{"formula": "LiCuAl2SeTe3", "sg": "P1, no. 1", "xc": "TASK", "harmonic average of the effective mass of holes over crystal directions [m₀]": 0.700}
{"formula": "ordered CdSe0.75S0.25", "sg": "Amm2, no. 38", "xc": "GAM", "atomic volume [Å^3/atom]": 31.8}
{"formula": "ZnGa2STe2Se", "sg": "P1, no. 1", "case": "+1.6% isotropic strain within the (100) plane", "xc": "r2SCAN meta-GGA", "distance from S to its farthest first-shell neighbor [Å]": 2.395, "strain along the (100) plane normal [%]": -1.196}
{"formula": "moganite (SiO2)", "sg": "C2/c", "case": "+1.5% biaxial strain in the (010) plane, other dimensions held", "xc": "SCAN+rVV10", "energy relative to the unstrained structure [meV/atom]": 1.137, "mean in-plane normal stress in the tension-positive convention [GPa]": 1.391}
{"formula": "BaMgRh2N2", "sg": "P4/mmm", "xc": "r2SCAN meta-GGA", "incompressibility [GPa]": 98}
{"formula": "silicon(IV) bromide", "sg": "I-42m, no. 121", "xc": "HSE06+D3", "calculated Eg^dir [eV]": 5.748}
{"formula": "In2AlGa3As6", "sg": "P1, no. 1", "xc": "PBE0", "calculated Eg^dir [eV]": 1.778}
{"formula": "titanium(IV) oxide", "sg": "Pna21, no. 33", "case": "-1% uniaxial deformation along [010]", "xc": "Buckingham (force field)", "atomic volume [Å^3/atom]": 25.5, "observed": "unstrained TiO2 (P42/mnm): volume = 10.39 Å³/atom (diffraction)"}
{"formula": "C2ZnN2S2", "sg": "P21/c, no. 14", "xc": "DFT-LDA", "remark": "doubtful: it includes the strain energy of another functional's geometry", "heat of formation [eV atom⁻¹]": 0.08}
{"formula": "ZnCdInPN4", "sg": "Pc, no. 7", "xc": "HISS", "remark": "doubtful: it includes the strain energy of another functional's geometry", "energy of mixing ΔE_mix (reference states: Zn2InPN4 and Cd2InPN4, both in space group Pmn21) [meV/atom]": 9.485}
{"formula": "indium mononitride", "sg": "F-43m, no. 216", "case": "-1.2% isotropic strain within the (001) plane", "xc": "DFT (PBEsol)", "calculated VBM–CBM gap [eV]": 0.00, "observed": "unstrained InN (zincblende, F-43m): band gap = 0.61 eV (direct)"}
{"formula": "LaNiON", "sg": "Pmmm, no. 47", "xc": "r2SCAN meta-GGA", "atomic volume [Å^3/atom]": 13.0}
{"formula": "W3Se4Te2", "sg": "P-3m1, no. 164", "case": "constrained to the Zr3Se4Te2 lattice", "xc": "r2SCAN+rVV10", "min. optical phonon freq. at Γ (imag. as negative) [cm^-1]": 10.89}
{"formula": "trigonal elemental selenium", "case": "+3% uniaxial deformation along [0001]", "xc": "rVV10", "min. optical phonon freq. at Γ (imag. as negative) [cm^-1]": 111.2, "lattice thermal conductivity (κxx + κyy + κzz)/3 at 300 K [W/m-K]": 2.839, "lattice thermal conductivity κ⊥ (normal to c) at 300 K [W/m-K]": 1.671, "c-axis lattice thermal conductivity at 300 K [W/m-K]": 5.175, "mean κ_lat of the monoisotopic crystal at T = 300 K [W/m-K]": 2.908, "observed": "unstrained Se (P3121): thermal conductivity = 0.0137 W/(cm K) (in the basal plane, 273.2 K), thermal conductivity = 4.52 W/(m K) (along c, 300 K, compiled reference value); unstrained Se (hexagonal, P3121): thermal conductivity = 2.04 W/(m K) (298 K)"}
{"formula": "titanium trialuminide", "sg": "Fmmm, no. 69", "xc": "HSE06 hybrid DFT", "calculated VBM–CBM gap [eV]": 0.00, "observed": "TiAl3 (phase not stated): band gap = 0 eV (metallic, no gap)"}
{"formula": "Cs2MgC2O6", "sg": "R-3m", "xc": "MACE-MPA-0 (machine-learned potential)", "incompressibility [GPa]": 22}
{"formula": "Rb2HgO2", "sg": "I4/mmm", "case": "-2% biaxial strain in the (110) plane", "xc": "DFT (PBEsol)", "remark": "without LO-TO splitting", "highest phonon wavenumber at q = 0 (without LO–TO splitting) [cm^-1]": 630}
{"formula": "Pb2Cd2S3Te", "sg": "R3m", "xc": "r2SCAN meta-GGA", "density ρ [g cm⁻³]": 5.633, "mean nearest-neighbour distance [Å]": 2.707, "length of lattice vector a [Å]": 4.251, "unit cell dimension c [Å]": 48.77, "Pb-site bond length averaged over the 4 nearest neighbours [Å]": 2.996}
{"formula": "ordered In0.5Ga0.5Sb", "sg": "R3m, no. 160", "xc": "r2SCAN meta-GGA", "atomic volume [Å^3/atom]": 32.0}
{"formula": "Mg2TaN3", "sg": "Cmc21, no. 36", "xc": "OFR2", "atomic volume [Å^3/atom]": 13.1}
{"formula": "ε-titanium(II) oxide", "case": "+4.5% isotropic strain within the (0001) plane", "xc": "GFN1-xTB (tight binding)", "atomic volume [Å^3/atom]": 10.8, "observed": "unstrained TiO (Fm-3m): volume = 9.11 Å³/atom (diffraction)"}
{"formula": "ordered Mg0.25Cd0.25Zn0.5Te", "sg": "P-4m2, no. 115", "xc": "r2SCAN meta-GGA", "length of lattice vector a [Å]": 4.452, "unit cell dimension c [Å]": 12.71, "density ρ [g cm⁻³]": 5.129, "mean nearest-neighbour distance [Å]": 2.703}
{"formula": "Au2PtZn4", "sg": "R-3m, no. 166", "xc": "r2SCAN meta-GGA", "phonon contribution to the basal-plane electrical resistivity at 300 K [μΩ·cm]": 8.255, "ρc (phonon-limited, 300 K) [μΩ·cm]": 21.48, "total EPC strength λ": 0.340, "electronic mean free path at T = 300 K [nm]": 14.84}
{"formula": "dititanium nitride", "sg": "P63/mmc, no. 194", "xc": "DFT-LDA", "atomic volume [Å^3/atom]": 11.9, "observed": "Ti2N (I41/amd): volume = 12.58 Å³/atom (diffraction)"}
{"formula": "LiLaTe2", "sg": "R-3m, no. 166", "xc": "DFT (PBEsol)", "heat of formation [eV atom⁻¹]": -1.34}
{"formula": "perovskite Ti3AlC", "case": "-1.2% isotropic strain within the (001) plane", "xc": "HSE03", "atomic volume [Å^3/atom]": 14.0}
{"formula": "SnSi7", "sg": "P3m1", "case": "+2.4% biaxial strain in the (0001) plane", "xc": "DFT-LDA", "atomic volume [Å^3/atom]": 22.2}
{"formula": "MgSnSe2", "sg": "P-3m1", "xc": "HSE06 hybrid DFT", "calculated VBM–CBM gap [eV]": 0.65}
{"formula": "Hg3Mn3Se4Te2", "sg": "P3m1, no. 156", "xc": "DFT (PBEsol)", "remark": "not the ground state", "net spin moment [Bohr magnetons per atom]": 1.23}
{"formula": "monoclinic NiP2", "sg": "C2/c", "xc": "PET-OMAD-S (machine-learned potential)", "G_Hill [GPa]": 64.86, "VRH-averaged elastic modulus E [GPa]": 165.2, "ν_VRH": 0.274, "polycrystalline longitudinal elastic wave velocity vl [km s⁻¹]": 6.686, "aggregate shear-wave velocity VS [km s⁻¹]": 3.733, "Debye temperature from elastic constants [K]": 509.2}
{"formula": "BaTiS3", "sg": "Cmmm", "xc": "HSE06 hybrid DFT", "calculated VBM–CBM gap [eV]": 0.59, "observed": "BaTiS3 (hexagonal, P63cm): band gap = 0.3 eV (approximate value)"}
{"formula": "Sn3S2Se4", "sg": "P-3m1", "xc": "r2SCAN+D3(BJ)", "atomic volume [Å^3/atom]": 25.2}